First-principles data

r2SCAN predicts that CdMg (P6̄m2) (nonmagnetic calculation) has a volume of 21.4 Å³ per atom. Measurements on CdMg (Pmma) find a volume of 21.31 Å³/atom (diffraction).

r2SCAN+DMFT at 600 K with no U on the anions predicts that V₂MnN₃ (Cmcm) (double counting: following, bands: r2scan, kelvin: 600, wavelength: 5000) has a paramagnetic gap from the DMFT optics calculation of 0.0 eV, a reflectivity at 5000 nm (DMFT) of 67 %, an optical absorption coefficient α at λ = 5000 nm (DMFT) of 12.2 per μm, a DMFT optical spectral weight below 0.5 eV relative to band theory of 38 %, a solar absorptance α_s of a planar surface (DMFT) of 48 % and a DMFT luminous transmittance of a 10 nm thick metallic film of 21 %.

r2SCAN gives InAuZr (F4̄3m) a formation enthalpy of -0.62 eV atom⁻¹.

r2SCAN gives GaCaC₃ (P6/mmm) (spin-orbit: if heavy) a r2SCAN electron-phonon resistivity at 300 K in the lowest-resistivity direction, including any SOC correction of 8.43 μΩ·cm, a resistivity anisotropy ρ_max/ρ_min (r2SCAN, with any spin-orbit correction) of 9.29, a ρ_ph(77 K) from Ziman's formula (r2SCAN, with any SOC correction) of 1.57 μΩ·cm, a relative increase in electron-phonon resistivity with temperature at 300 K in r²SCAN (spin-orbit correction included, if any) of 0.448 % per K, a τ_Drude (300 K, r2SCAN, SOC-corrected where applicable) of 26.9 fs and a r2SCAN plasma energy including any spin-orbit correction of 3.89 eV.

r2SCAN gives a (100)-oriented Pb₂Sc₂Ca₄CO surface (P4/mmm) a surface energy γ of 1.10 J m⁻².

AMSET without the carriers' screening of phonons (r2SCAN's bands fitted to HSE06's, with spin-orbit coupling) gives Pb2SeS (R-3m) (temperature: 600, bands: hse06, carriers: holes, doping: 19) an AMSET hole drift mobility at T = 600 K of 144 cm²/Vs, a hole mobility μ_h at 600 K along the second-highest-mobility axis (AMSET) of 149 cm²/Vs, a fraction of hole scattering due to polar phonons in the pure crystal at 600 K of 98 %, a polar optical phonon scattering rate of holes in the pure crystal at 600 K of 94.3 per ps, an AMSET-calculated mobility at 600 K for a hole concentration of 10¹⁹ cm⁻³ of 125 cm²/Vs and a p-type conductivity at p = 10¹⁹ cm⁻³ and 600 K (AMSET) of 202 S/cm.

r2SCAN gives LuAlTeO6 (P312) (temperature: 300) a c-axis lattice thermal conductivity at 300 K from the Boltzmann transport equation with r2SCAN of 11.48 W/m·K.

DD-r2SCANH with spin-orbit coupling gives Mg30CdZnO32 (P4/mmm) a computed band gap of 7.69 eV.